Computed values

crystal & symmetry & system & theory & remark & result & measured \\
\hline
Ag2HgSnS3Se & Cm & +1% uniaxial strain along [010] & r2SCAN & without LO-TO splitting & highest Γ-point phonon frequency 328 1/cm & - \\
Ni₂CuAgC₈N₈ & Amm2 & - & PBEsol+SOC & - & max. abs. orbital moment on a single atom 0.030 μB & - \\
WV2S2Se4 & Cm & - & r2SCAN & - & density of states within about 0.2 eV of the Fermi energy 0.207 states/eV per atom; electron spin polarization in an energy window around E_F -2.73 %; largest local spin magnetic moment μ_spin 1.111 μB & - \\
MnOsSi₄ & P4/mmm & - & r2SCAN & - & min. optical phonon freq. at Γ (imag. as negative) 94.73 1/cm & - \\
ZrTiNSe & R3m & - & HSE06 & - & density of states within about 0.2 eV of the Fermi energy 0.416 states/eV per atom; average v_F 5.343 10⁵ m/s & - \\
SrPbSn₂O₆ & Imm2 & - & SCAN & doubtful: it includes the strain energy of another functional's geometry & E_f -2.09 eV atom⁻¹ & - \\
ZrCu₂Al & P6₃/mmc & - & r2SCAN & - & bulk resistivity at room temperature 25.6 μΩ·cm & - \\
Ir2SbAsSe2 & P21 & -2.25% uniaxial strain along [001], other dimensions held & r²SCAN0 & - & calculated minimum direct band gap 2.945 eV & - \\
La2PtCu & Amm2 & - & r2SCAN & - & cell volume per atom 25.3 Å³/atom & - \\
TiPtAuLi & I4̄m2 & in the TiPtAuCu lattice & PBEsol & - & ρ_0λ along c 77.65 10⁻¹⁶ Ω m² & - \\
NaLiTiF₆ & P312 & - & PBEsol & - & E_f -3.21 eV atom⁻¹ & - \\
Mn₂FeNi₉ & P3̄m1 & - & PBEsol+SOC & - & density of states within about 0.4 eV of the Fermi energy 0.968 states/eV per atom; largest local spin magnetic moment μ_spin 3.246 μB; max. abs. orbital moment on a single atom 0.052 μB & - \\
BaCdAu₂Ag & F222 & - & PBEsol & - & lattice constant a 6.140 Å; unit-cell parameter b 6.152 Å; unit-cell edge length c 12.64 Å; volumetric mass density 10.45 g/cm³; nearest-neighbor distance averaged over all atoms 2.893 Å; average distance from Ag to its 8 nearest neighbors 2.945 Å & - \\
KNa₂P & Fm3̄m & - & LDA & - & E_f -0.34 eV atom⁻¹ & - \\
HfCr₂SiC₄ & P3m1 & - & r2SCAN & - & density of states within about 0.2 eV of the Fermi energy 0.392 states/eV per atom & - \\
Li₂AgAsS₄ & I4̄2m & (100) biaxial strain, ε = +1.5% & HSE06 & - & calculated E_g 2.56 eV & - \\
KHClI & Pm & at 2 GPa & r2SCAN & - & volumetric mass density 3.059 g/cm³; nearest-neighbor distance averaged over all atoms 2.029 Å; min. K–1NN distance 3.215 Å; largest K–ligand distance in the first coordination shell 3.484 Å; (V − V_0)/V_0 -25.94 % & - \\
RuRh₂Al₃ & P4/mmm & - & AM05 & - & cell volume per atom 13.1 Å³/atom & - \\
FeRuCuAl₃ & I4/mmm & - & PET-OMat-S (machine-learned potential) & - & E_f -0.43 eV atom⁻¹ & - \\
Mo₃Ru₂Cu & P4/mmm & - & PBEsol & - & E_f 0.14 eV atom⁻¹ & - \\
LuSc3S4F4 & I4mm & - & optB88-vdW & doubtful: it includes the strain energy of another functional's geometry & E_mix (ref. ScSF and LuSF, both P4/nmm) 8.970 meV atom⁻¹ & - \\
chalcopyrite copper aluminum disulfide & I4̄2d & at 4 GPa & LDA & - & calculated minimum direct band gap 1.892 eV & CuAlS2 (chalcopyrite, I-42d) at ambient pressure: band gap = 3.49 eV \\
Na₂Pt₂P₂SO₇ & Cm & - & r2SCAN & - & average distance from S to its 2 nearest neighbors 2.142 Å; average distance from O to its 2 nearest neighbors 1.815 Å & - \\
K₂CaMgAs₂ & P4̄m2 & - & PET-OMat-S (machine-learned potential) & - & incompressibility 24 GPa & - \\
PbAg2Se2 & P-3m1 & - & vdW-DF2 & without LO-TO splitting & highest Γ-point phonon frequency 138 1/cm & - \\
TiRuNiAl & F4̄3m & - & HSE06 & - & average v_F 4.172 10⁵ m/s; elastic modulus C11 173.0 GPa; elastic modulus C12 223.5 GPa; elastic modulus C44 119.1 GPa & - \\
CdSn₂As₂ & R3̄m & - & HSE06 & without LO-TO splitting & highest Γ-point phonon frequency 186 1/cm & - \\
Ag₁₀InSn & C2/m & (001) biaxial strain, ε = +3% & r2SCAN & - & largest Sn–ligand distance in the first coordination shell 3.091 Å; ε_zz (z normal to the (001) plane) -4.921 % & - \\
YSeO₃F & P2₁/m & +0.75% axial strain in the [100] direction & r2SCAN & - & cell volume per atom 16.8 Å³/atom & - \\
AgCuSc₂Se₄ & I4̄2m & - & vdW-DF-cx & - & calculated E_g 1.34 eV & - \\
W₂SiGe & Pmmm & - & PBEsol & - & min. optical phonon freq. at Γ (imag. as negative) -122.5 1/cm & - \\
Cd₂ZnSe₃ & I4̄m2 & at 1.5 GPa & r2SCAN & - & calculated E_g 1.25 eV & Cd2ZnSe3 (alloy, P63mc) at ambient pressure: band gap = 1.99 eV (295 K, photoluminescence) \\